Formula, Symmetry, System, Method, Remark, Result, measured
(100)-oriented HgZn₄STe₄ surface, Imm2, 4.3 Å thick layer, r2SCAN meta-GGA, -, ionization energy 5.68 eV, -
V₄PdAu₃Ni₁₆, P-43m, -, r2SCAN meta-GGA, -, mean atomic volume 11.8 Å^3/atom, -
Ta₄Mo₃, P6/mmm, -, rev-vdW-DF2, -, "near-Fermi-level density of states (DOS, window half-width ≈ 0.4 eV) 0.849 states/eV per atom", -
MgCd₃S₂Te₂, Cm, -, HSE06 hybrid DFT, -, mean atomic volume 29.3 Å^3/atom, -
BeZn₄Te₅, R3m, "gallium at the zinc position (Ga(Zn)) (site 3 of 4), substituted fraction x = 1/16", r2SCAN+D3(BJ), "doubtful: the moment doesn't fit the electron count, so bands are partly filled on this k-mesh", total spin moment ms of the cell 0.556 μB; max. atomic spin moment ms 0.137 μB, -
(10-10)-oriented Y₂Rh₃Si surface, P6₃/mmc, 9.5 Å thick layer, SG4, -, "near-Fermi-level density of states (DOS, window half-width ≈ 0.2 eV) 0.697 states/eV per atom", -
CuSn₄, P4/nbm, -, HSE06 hybrid DFT, doubtful: it includes the strain energy of another functional's geometry, enthalpy of formation 0.09 eV atom⁻¹, -
ZnGa₂O₄ spinel, -, "rhenium at the zinc position (Re(Zn)), substituted fraction x = 1/4", r2SCAN meta-GGA, -, energy of substitution 7.27 eV, -
Ge3SSeTe, Cm, "P substituting for Se, 1 in 4", r2SCAN meta-GGA, -, calculated largest gap near EF 0.207 eV; calculated gap between the highest occupied and lowest unoccupied levels 0.000 eV, -
Nb₃ON₂, P4/mmm, -, rev-vdW-DF2, -, calculated VBM–CBM gap 0.00 eV, -
HfZrMoZn, P4mm, -, HISS, -, "near-Fermi-level density of states (DOS, window half-width ≈ 0.4 eV) 0.692 states/eV per atom", -
MgCd₃HgTe₅, R3m, "bismuth at the tellurium position (Bi(Te)) (next to 3 Cd and 1 Mg), substituted fraction x = 1/20", r2SCAN meta-GGA, -, lattice parameter a 4.620 Å; c lattice constant 56.99 Å; average nearest-neighbor distance at the 4-coordinate dopant site 2.867 Å; relative change in volume per atom 0.307 %, -
Sc₄PdAg₃, P4/mmm, -, optB88-vdW, -, "near-Fermi-level density of states (DOS, window half-width ≈ 0.2 eV) 0.860 states/eV per atom", -
La2CrIr3P4, P-4m2, -, HSE06 hybrid DFT, not the ground state, "near-Fermi-level density of states (DOS, window half-width ≈ 0.4 eV) 0.257 states/eV per atom; near-EF spin polarization -1.71 %; max. atomic spin moment ms 3.308 μB", -
BaSrAu₄, P6/mmm, -, TASK, -, "near-Fermi-level density of states (DOS, window half-width ≈ 0.2 eV) 0.254 states/eV per atom", -
Sr₆RhPt, P-31c, "neutral native platinum interstitial (Ptᵢ), 32-atom cell, chemical potentials of the pure elements", TM, doubtful: it includes the strain energy of another functional's geometry, defect formation enthalpy ΔHf -0.75 eV, -
SrNiAl₂, R3m, "silver at the nickel position (Ag(Ni)), 7.69% Ag-doped", r2SCAN meta-GGA, -, "near-Fermi-level density of states (DOS, window half-width ≈ 0.4 eV) 0.536 states/eV per atom", -
Hf2ZrSn2Se10, P-1, "neutral Zr-on-Hf antisite, 30-atom cell, from the pure elements", HSE06+D3(BJ), doubtful: it includes the strain energy of another functional's geometry, defect formation enthalpy ΔHf -0.03 eV, -
Ba₆Mg₂In, Fmmm, "neutral barium vacancy (V(Ba)) (next to 9 Ba, 2 In and 2 Mg), supercell size: 27 atoms", r2SCAN meta-GGA, -, "near-Fermi-level density of states (DOS, window half-width ≈ 0.4 eV) 1.064 states/eV per atom", -
Ag₂TeS, Cmc2₁, "neutral silver vacancy (V(Ag)) (next to 3 Ag, 1 S and 2 Te), supercell size: 32 atoms", r2SCAN meta-GGA, -, "near-Fermi-level density of states (DOS, window half-width ≈ 0.4 eV) 0.135 states/eV per atom", -
Zr₂C, -, "(001) thin film, slab thickness of about 9 Å", vdW-DF3-opt1, -, vacuum work function 3.71 eV, -
Cd₃Hg₃S₄Se₂, P3m1, "arsenic at the selenium position (As(Se)) (next to 4 Cd), substituted fraction x = 1/6", r2SCAN meta-GGA, -, energy of substitution 2.18 eV, -
Sr6Sb3O2, I4/mmm, "(101) surface, 9.7 Å film", r2SCAN meta-GGA, -, "near-Fermi-level density of states (DOS, window half-width ≈ 0.2 eV) 0.768 states/eV per atom", -
V₅Se₄, I4/m, "yttrium at the vanadium position (Y(V)) (12-fold site), substituted fraction x = 1/15", DFT (PBEsol), -, energy of substitution 1.63 eV, -
PtPd8Sn2, Immm, "(001) surface, 5.9 Å film", DFT-LDA, doubtful: it includes the strain energy of another functional's geometry, surface energy 1.85 J/m^2, -
(10-10)-oriented ScAu₅ surface, P-62m, 4.3 Å thick layer, HSE06 hybrid DFT, -, vacuum work function 4.79 eV, -
Co₄GaAl₃, Pmmm, "neutral aluminum vacancy (V(Al)) (site 1 of 2), supercell size: 32 atoms", HSE06 hybrid DFT, -, "near-Fermi-level density of states (DOS, window half-width ≈ 0.4 eV) 0.158 states/eV per atom", -
Zr₂Ga, P6₃/mmc, -, r2SCAN-L, doubtful: it includes the strain energy of another functional's geometry, enthalpy of formation -0.45 eV atom⁻¹, "Zr2Ga (I4/mcm): formation enthalpy -160 kJ/mol (give or take 0.022, by direct synthesis calorimetry)"
Ag6InSb, P4/mmm, -, r2SCAN meta-GGA, -, "near-Fermi-level density of states (DOS, window half-width ≈ 0.4 eV) 0.263 states/eV per atom", -
KGeNO, Pca21, "(100) surface, 11.5 Å film", HSE06 hybrid DFT, -, conduction band minimum below the vacuum level 1.79 eV, -
SnTeO₅, C2/c, -, DFT (PBEsol), doubtful: two programs disagree under PBEsol, calculated VBM–CBM gap 1.06 eV, -
(001)-oriented VGe surface, P2₁3, 4.8 Å thick layer, r2SCAN meta-GGA, -, surface energy 1.55 J/m^2, -